Simulation summary

| formula | symmetry | system | theory | remark | result | experiment |
|---|---|---|---|---|---|---|
| Ga3LiNa2S3Se3(10-10) surface | P31m | 5.6 Å film | HSE06@PBE | doubtful: the cells may differ in a second way, such as a distortion that only some of them made, so their differences needn't come from the stated change | calculated smallest direct gap 3.197 eV | - |
| B2 HfCo | Pm-3m | (110) surface, 11.2 Å film | GGA-PBE | doubtful | net moment 0.00 μB/atom | - |
| Ge5S2Te3 | Cm | (010) surface, 6.0 Å film | GGA-PBEsol | - | surface energy 0.43 J/m2 | - |
| PtSrAs(11-20) surface | P63/mmc | 8.4 Å film | RPBE | - | work function 3.33 eV | - |
| wurtzite magnesium telluride | - | - | DFT-LDA | - | volume 33.1 Å³/atom | volume 32.42 Å³/atom (diffraction) |
| Sn2MgO3 | C2/m | sheet, 1 layer | r2SCAN+rVV10 | - | ionization energy 5.16 eV | - |
| AlYN2(11-20) surface | R3m | 3.4 Å film | GGA-PBE | - | electron affinity 1.99 eV | - |
| w-aluminum nitride(10-10) surface | - | 13.5 Å film | GGA-PBE | doubtful: it includes the strain energy of another functional's geometry | surface energy 2.29 J/m2 | - |
| Fe2SSe | P4mm | - | rev-vdW-DF2 | - | density of states within about 0.2 eV of the Fermi level 0.630 states/eV per atom; mean Fermi velocity 2.725 10⁵ m/s | - |
| LiAlS2 (lithium aluminum disulfide) | P3m1 | (11-20) surface plane, 11.3 Å film | GGA-PBE | doubtful: it includes the strain energy of another functional's geometry | surface energy 0.26 J/m2 | - |
| PtZrGe2(100) surface | Pmn21 | 6.1 Å film | DFT-LDA | - | density of states within about 0.2 eV of the Fermi level 0.476 states/eV per atom | - |
| In2CTe(11-20) surface | R3m | 8.0 Å film | PBE+D3(BJ) | - | electron affinity 4.22 eV | - |
| HZn2AsO5 | P-1 | substitutional Si impurity at the As site, 1 in 4 | PW91 | doubtful: it includes the strain energy of another functional's geometry | substitution energy -3.07 eV | - |
| WTaN2 | Imm2 | - | GGA-PBE | - | volume 10.6 Å³/atom | - |
| ZrN (zirconium mononitride) | P63/mmc | - | r2SCAN+rVV10 | - | density of states within about 0.4 eV of the Fermi level 0.322 states/eV per atom | - |
| Cu4OS | P-43m | - | GGA-PBE | - | volume 16.6 Å³/atom | - |
| GeSi2C2Sn(010) surface | Cm | 3.4 Å film | GGA-PBEsol | - | surface energy 0.94 J/m2 | - |
| PbSiGe2 | R3m | (11-20) surface, 8.5 Å film | DFT-LDA | doubtful: it includes the strain energy of another functional's geometry | surface energy 0.79 J/m2 | - |
| C54 titanium disilicide(100) surface | Fddd | 4.8 Å film | GGA-PBE | - | density of states within about 0.2 eV of the Fermi level 0.607 states/eV per atom | - |
| CuPt-type AlInP2(11-20) surface | - | 4.0 Å film | PBE+D3 | doubtful: it includes the strain energy of another functional's geometry | surface energy 0.74 J/m2 | - |
| HfTe2 (hafnium ditelluride) | P-3m1 | sheet, 4 layers | PBE+D3(BJ) | - | mean distance to the nearest neighbour 2.872 Å; height between the outermost atoms 23.42 Å; mean spacing of the layers 6.606 Å | - |
| MgGeO3 (magnesium metagermanate) | R32 | - | GGA-PBE | - | mean electronic relative permittivity 3.867; long-wavelength refractive index (mean over directions) 1.966; birefringence (extraordinary less ordinary index) 0.043 | MgGeO3 (phase not stated): refractive index 1.759 (at 589 nm, greatest principal value) |
| TiSnSe4 | Pmn21 | sheet, 1 layer | optB88-vdW | - | density of states within about 0.2 eV of the Fermi level 0.253 states/eV per atom | - |
| HfTiO4 | P2/c | - | MACE-MPA-0+D3(BJ) (machine-learned potential) | - | volume 12.8 Å³/atom | - |
| Cr3Ti3S(010) surface | Cm | 11.4 Å film | DFT-LDA | doubtful | density of states within about 0.2 eV of the Fermi level 1.005 states/eV per atom | - |
| face-centered cubic magnesium metal(311) surface | - | 8.1 Å film | r2SCAN+D4 | - | density of states within about 0.2 eV of the Fermi level 0.460 states/eV per atom | - |
| CoAl (cobalt aluminide) | R-3m | (11-20) surface plane, 5.4 Å film | GGA-PBEsol | - | work function 4.22 eV | - |
| TiNbO4 | Cmmm | (100) surface, 13.2 Å film | GGA-PBE | - | density of states within about 0.2 eV of the Fermi level 0.457 states/eV per atom | - |
| WZ indium(III) phosphide(10-10) surface | - | 14.4 Å film | HSE | - | calculated band gap 1.72 eV | InP (P63mc): band gap 1.42 eV (nanostructure, 300 K, photoluminescence) |
| CdSnSeTe | R3m | substitutional Ga impurity at the Sn site, 1 in 7 | DFT-LDA | doubtful: it includes the strain energy of another functional's geometry | substitution energy 0.11 eV | - |
| PbCdSSe | R3m | (11-20) surface, 4.0 Å film | GGA-PBEsol | - | calculated smallest direct gap 2.133 eV | - |
| Fe (iron) | - | (111) film, about 10 Å thick | GGA-PBE | doubtful | work function 5.35 eV | - |